Crystal; Symmetry; Case; Theory; Remark; Result; expt.
CoFe; C2/c; -; DFT-LDA; doubtful: it includes the strain energy of another functional's geometry; ΔE relative to the P21/m configuration -21.94 meV per atom; -
WSeS; P-6m2; -; PBE+D3(BJ); -; lowest zone-center optical phonon frequency (negative if imaginary) 19.32 cm⁻¹; -
ordered Al0.5In0.5As; P-3m1, No. 164; -; rVV10; -; density of states within about 0.2 eV of the Fermi energy 0.455 states/eV per atom; -
Ta; Im-3m, No. 229; -; DFT-LDA; -; V/N 17.2 Å^3/atom; volume 18.01 Å³/atom (diffraction)
rock salt ZrN; -; at 10 GPa; DFT-LDA; -; "density of states within about 0.2 eV of the Fermi energy 0.311 states/eV per atom; Fermi velocity averaged over the Fermi surface 10.70 10⁵ m/s; Voigt–Reuss–Hill shear modulus 183.8 GPa; VRH Young's modulus 464.3 GPa; elastic tensor component C11 720.7 GPa; elastic tensor component C12 129.1 GPa"; "ZrN (Fm-3m) at ambient pressure: C12 88 GPa (295 K, neutron scattering); ZrN (NaCl type, Fm-3m) at ambient pressure: shear modulus 159 GPa; ZrN (fcc, Fm-3m) at ambient pressure: Young's modulus 510 GPa; ZrN (rock salt, Fm-3m) at ambient pressure: C11 471 GPa"
Pb5Sn5S6Te4; Cm; -; GGA-PBE; -; V/N 30.3 Å^3/atom; -
ordered Sn0.75Ge0.25O2; Cmmm, No. 65; -; SevenNet-0 (machine-learned potential); -; V/N 11.8 Å^3/atom; -
ordered Si0.25Ge0.75; P3m1, No. 156; +2% (0001) biaxial strain; CHGNet 0.3.0 (machine-learned potential); -; "total energy per atom referenced to zero strain 2.783 meV per atom; half-trace of the in-plane stress tensor (compression negative) 0.933 GPa"; -
TiFeSn3; Cmce, No. 64; -; GGA-PBE; -; V/N 20.2 Å^3/atom; -
BiBr; C2/m, No. 12; -; DFT-LDA; doubtful: the gap is so narrow that the bands may be inverted; effective mass of electrons 0.12 mₑ; -
Zn6AlSb; R-3m, No. 166; -; DFT-LDA; -; density of states within about 0.2 eV of the Fermi energy 0.355 states/eV per atom; -
KSrCO3F; P-6m2, No. 187; -; GGA-PBE; without LO-TO splitting; highest Γ-point phonon frequency 1400 cm⁻¹; -